First-principles data

BaPd3Ti4O12 [I23] was studied in r²SCAN, where its volume equals 11.0 Å³ per atom.

Within r²SCAN, KCuCdTe2 [Pnma] is found to have a volume of 28.8 Å³ per atom.

Be5Si2N6 [C2/c] was studied in r²SCAN, where its volume equals 7.8 Å³ per atom.

Y3AgCuAuTe6 [P3] was studied in HSE, where its volume equals 30.4 Å³ per atom.

Within r²SCAN, Gd3W2P3N12 [Ia-3d] is found to have a volume of 11.2 Å³ per atom.

Within r2SCAN+U, SrV4O9 [P4/n] is found to have a volume of 13.3 Å³ per atom. Measurements on SrV4O9 (P4/n) find a volume of 13.19 Å³/atom (diffraction).

GeSi2 [P4_2/ncm] was studied in r²SCAN, where its volume equals 21.5 Å³ per atom.

thallium phosphide [P2_12_12_1] was studied in r²SCAN, where its volume equals 28.1 Å³ per atom.

Cs2HgTiO4 [P2_1/m] was studied in r2SCAN+U, where its volume equals 20.1 Å³ per atom.

Within r²SCAN, sellaite (magnesium fluoride) is found to have a volume of 10.8 Å³ per atom. Experiment gives it a volume of 10.88 Å³/atom (diffraction).

ZnGa3 [Cm] was studied in r²SCAN, where its volume equals 18.6 Å³ per atom.

HOF [P2_12_12_1] was studied in r2SCAN+rVV10, where its volume equals 8.9 Å³ per atom.

Hf2(CN2)N2 [P-3m1] was studied in r²SCAN, where its volume equals 12.3 Å³ per atom.

YSc2P2S [Immm] was studied in GGA-PBEsol, where its volume equals 19.1 Å³ per atom.

Within r²SCAN, neodymium monosilicate [P2_1/c] is found to have a volume of 13.8 Å³ per atom.

Within r²SCAN, CsPt4HgAs [Cmmm] is found to have a volume of 23.1 Å³ per atom.